{"compound": "W4VSi10", "space_group": "Fmmm", "system": "neutral Si vacancy (next to 5 Si, 1 V and 4 W), 45-atom simulation cell", "method": "HSE06 hybrid DFT", "density of states N(E) averaged over approximately EF ± 0.4 eV [states/eV per atom]": 0.270}
{"compound": "Cr2EuAs2", "space_group": "Immm", "system": "Ni replacing Cr, 1/16 substitution", "method": "r2SCAN meta-GGA", "density of states N(E) averaged over approximately EF ± 0.4 eV [states/eV per atom]": 1.084, "spin polarization near the Fermi level [%]": -0.41, "net spin magnetic moment per cell [μB]": 3.194, "highest spin moment of any atom [μB]": 6.862}
{"compound": "TiZr3SeTe7", "space_group": "P3m1", "system": "Bi replacing Te (site 6 of 7), 1/21 substitution", "method": "DFT (PBEsol)", "density of states N(E) averaged over approximately EF ± 0.4 eV [states/eV per atom]": 0.489}
{"compound": "SnZn3Pt4Ca2", "space_group": "P-4m2", "system": "Al replacing Zn (5-fold site), 1/12 substitution", "method": "r2SCAN meta-GGA", "density of states N(E) averaged over approximately EF ± 0.4 eV [states/eV per atom]": 0.336}
{"compound": "AuBe12", "space_group": "I4/mmm", "system": "Li replacing Au, 1/4 substitution", "method": "HSE06 hybrid DFT", "density of states N(E) averaged over approximately EF ± 0.4 eV [states/eV per atom]": 0.197}
{"compound": "L21 AlCu2Ti", "system": "Hg replacing Al, 1/8 substitution", "method": "r2SCAN+rVV10", "density of states N(E) averaged over approximately EF ± 0.4 eV [states/eV per atom]": 0.394}
{"compound": "TaTi3CrC5", "space_group": "R3m", "method": "MGGAC", "density of states N(E) averaged over approximately EF ± 0.4 eV [states/eV per atom]": 0.257, "spin polarization near the Fermi level [%]": 41.82, "highest spin moment of any atom [μB]": 2.422}
{"compound": "A15 IrNb3", "system": "Lu replacing Nb, Lu doping level: 4.17%", "method": "DFT (PBEsol)", "density of states N(E) averaged over approximately EF ± 0.4 eV [states/eV per atom]": 0.737}
{"compound": "Al8Fe4Ca", "space_group": "C2/m", "method": "DFT-LDA", "density of states N(E) averaged over approximately EF ± 0.4 eV [states/eV per atom]": 0.611, "spin polarization near the Fermi level [%]": -31.43, "highest spin moment of any atom [μB]": 1.588, "experiment": "Al8Fe4Ca (I4/mmm): ordered moment 0.714 μB (for Fe, 4 K, neutron powder diffraction)"}
{"compound": "Ra2ScPtO6", "space_group": "Fm-3m", "system": "Ir substituting for Pt, 1 in 4", "method": "DFT (PBEsol)", "remark": "doubtful: the cells may be in different spin or electronic states, so their differences needn't come from the stated change", "density of states N(E) averaged over approximately EF ± 0.4 eV [states/eV per atom]": 0.461}
{"compound": "Ca4Mg3", "space_group": "I4/mmm", "method": "GAM", "density of states N(E) averaged over approximately EF ± 0.4 eV [states/eV per atom]": 0.799}
{"compound": "WHfC", "space_group": "P31m", "system": "Nb replacing W, Nb doping level: 16.7%", "method": "DFT (PBEsol)", "density of states N(E) averaged over approximately EF ± 0.4 eV [states/eV per atom]": 0.515}
{"compound": "ZrTi3Se8", "space_group": "P-3m1", "method": "OFR2", "density of states N(E) averaged over approximately EF ± 0.4 eV [states/eV per atom]": 0.283}
{"compound": "Cu4MgCa2", "space_group": "I4/mcm", "system": "Cd replacing Mg, 1/4 substitution", "method": "AM05", "density of states N(E) averaged over approximately EF ± 0.4 eV [states/eV per atom]": 0.480}
{"compound": "CuNiYSi2", "space_group": "I-4m2", "system": "neutral Cu antisite on the Ni site, 25-atom simulation cell", "method": "DFT (PBEsol)", "density of states N(E) averaged over approximately EF ± 0.4 eV [states/eV per atom]": 0.363}
{"compound": "Al2ZnCu4Sc", "space_group": "P4/mmm", "system": "Sn replacing Al (8-fold site), 1/8 substitution", "method": "LDA (VWN)", "density of states N(E) averaged over approximately EF ± 0.4 eV [states/eV per atom]": 0.387}
{"compound": "La8As3PSe4", "space_group": "R-3m", "system": "Y substituting for La (next to 2 As, 1 P and 3 Se), 1 in 16", "method": "BEEF-vdW", "density of states N(E) averaged over approximately EF ± 0.4 eV [states/eV per atom]": 0.510}
{"compound": "TaSe2", "space_group": "P-6m2", "method": "HSEsol", "density of states N(E) averaged over approximately EF ± 0.4 eV [states/eV per atom]": 0.553}
{"compound": "Cu5AuPt2", "space_group": "I4/mmm", "system": "neutral Pt vacancy, 32-atom simulation cell", "method": "DFT (PBEsol)", "density of states N(E) averaged over approximately EF ± 0.4 eV [states/eV per atom]": 0.410}
{"compound": "BiCu", "system": "Ge replacing Bi (11-fold site) in a sheet, 1/16 substitution", "method": "optB88-vdW", "density of states N(E) averaged over approximately EF ± 0.4 eV [states/eV per atom]": 0.339}
{"compound": "D03 GaFe3", "space_group": "Fm-3m", "system": "Pb replacing Ga, 1/8 substitution", "method": "DFT (PBEsol)", "density of states N(E) averaged over approximately EF ± 0.4 eV [states/eV per atom]": 0.955, "spin polarization near the Fermi level [%]": -27.32, "highest spin moment of any atom [μB]": 2.474}
{"compound": "GaPt5P", "space_group": "P4/mmm", "system": "Pb replacing Ga, 1/4 substitution", "method": "r2SCAN+SOC", "density of states N(E) averaged over approximately EF ± 0.4 eV [states/eV per atom]": 0.244}
{"compound": "zircon-type praseodymium chromate(V)", "method": "r2SCAN meta-GGA", "density of states N(E) averaged over approximately EF ± 0.4 eV [states/eV per atom]": 0.615, "spin polarization near the Fermi level [%]": 100, "highest spin moment of any atom [μB]": 1.838}
{"compound": "NiCo7Fe8", "space_group": "I4/mmm", "method": "r2SCAN+rVV10", "density of states N(E) averaged over approximately EF ± 0.4 eV [states/eV per atom]": 0.579, "spin polarization near the Fermi level [%]": -54.18, "highest spin moment of any atom [μB]": 3.111}